First-principles data

L12 TiAl3 (#221), +0.5% biaxial strain in the (001) plane
functional: LAK
density of states within about 0.2 eV of the Fermi level: 0.548 states/eV per atom
mean Fermi velocity: 5.477 10⁵ m/s
energy relative to the unstrained cell: 0.645 meV/atom
mean in-plane stress, positive in tension: 1.349 GPa

orthorhombic WZr2TiN4 (#25)
functional: DFT (PBEsol)
resistivity at 300 K: 35.3 μΩ cm

monoclinic ordered Cs0.5K0.5CdAs0.25P0.75 (#8)
functional: DFT (r2SCAN)
volume: 30.8 Å³ per atom

cubic NaLiS (#216)
functional: rSCAN
computed smallest direct gap: 3.680 eV

orthorhombic FeC2 (#71)
functional: DFT (PBEsol)
volume: 7.4 Å³ per atom

HfIrGe2 (P4/nmm)
functional: DFT (r2SCAN)
remark: without LO-TO splitting
highest zone-center phonon frequency: 241 cm⁻¹

rhombohedral In5N4P (#160), -0.75% uniaxial strain along [0001]
functional: r2SCAN+D4
volume: 17.1 Å³ per atom

rhombohedral In3Al2N2As3 (#160)
functional: OFR2
density of states within about 0.2 eV of the Fermi level: 0.139 states/eV per atom

YZrAs2 (R-3m)
functional: DFT (r2SCAN)
volume: 22.2 Å³ per atom

orthorhombic ZrTaAu8 (#65)
functional: HISS
volume: 17.9 Å³ per atom

orthorhombic ordered Cd0.75Hg0.25Te (#38)
functional: r2SCANh
energy of mixing from CdTe and HgTe in the P42/mnm structure: 1.042 meV/atom

MgHfN2 (I-42d)
functional: DFT (r2SCAN)
remark: without LO-TO splitting
highest zone-center phonon frequency: 756 cm⁻¹

rhombohedral Ga2B5N6P (#160)
functional: rev-vdW-DF2
computed band gap: 0.00 eV

half-Heusler TiIrSb, at 2 GPa
functional: hybrid DFT (HSE06)
volume: 18.8 Å³ per atom

trigonal HfMo2O8 (#164), -2.4% biaxial strain in the (0001) plane
functional: r2SCAN+D3(BJ)
computed band gap: 3.75 eV

cubic Li2RuZnC6N6 (#225)
functional: MACE-MPA-0 (machine-learned potential)
lowest optical phonon at the zone centre (negative if imaginary): -57.02 cm⁻¹

monoclinic ordered ZnSnP1.5Sb0.5 (#5)
functional: DFT (PBEsol)
remark: doubtful: the gap is so narrow that the bands may be inverted
mean electron effective mass: 0.04 electron masses

monoclinic W2MoS6 (#8), -1.2% biaxial strain in the (001) plane
functional: r2SCAN+D3(BJ)
volume: 17.6 Å³ per atom

orthorhombic TiIr (#65), +0.75% biaxial strain in the (001) plane
functional: MACE-MPA-0 (machine-learned potential)
volume: 15.1 Å³ per atom
observed: unstrained TiIr (P4/mmm): volume 15.21 Å³/atom (diffraction)

tetragonal Rb2ZnCl2Br2 (#139)
functional: hybrid DFT (HSE06)
remark: doubtful
hole mass (harmonic mean over directions): 1.999 m_e

trigonal BaZnO2 (#152)
functional: hybrid DFT (HSE06)
computed smallest direct gap: 3.962 eV

L21 ZrPd2In
functional: PET-OMAD-S (machine-learned potential)
remark: without LO-TO splitting
highest zone-center phonon frequency: 164 cm⁻¹

wurtzite GaN (P63mc), +4.5% shear strain between [0001] and [1-100]
functional: hybrid DFT (HSE06)
computed smallest direct gap: 3.069 eV
observed: unstrained GaN (hexagonal, P63mc): band gap 3.4 eV

WCrO4 (Immm)
functional: MGGAC
net magnetic moment: 0.00 μB per atom